First-principles data

Crystal  Space group  Case  Theory  Remark  Net moment [μB per atom]  measured
FePb2TaO6  #225  +2% (111) biaxial strain  PBE  doubtful  0.50  -
MnFe2Ni  #12  -1% (001) biaxial strain  PBEsol  doubtful  0.51  -
HfTaVTe6  P3m1  -  LDA  -  0.08  -
VFeCoGe  #216  -  LDA  -  0.48  VFeCoGe (alloy, Im-3m): saturation moment per atom = 0.4481 μB (100 K, magnetization isotherm to 3 T)
La5Fe4AuAl15  #107  -  PBE  -  0.00  -
TiNb2MoCo8  #115  -  r2SCAN  doubtful  1.09  -
NiAg  #187  -  WC  doubtful  0.16  -
Cr4MoCAs4  #156  keeping the W4MoCAs4 lattice  PBE  -  0.29  -
HfCr2N3  #139  -  r2SCAN  -  0.97  -
BaGd2B18  #123  -  PBE+U  -  0.00  -
CdNi3Zn4O8  P3m1  -  r2SCAN  -  0.38  -
Fe3Pt2  P4/mmm  -  LDA  -  1.52  -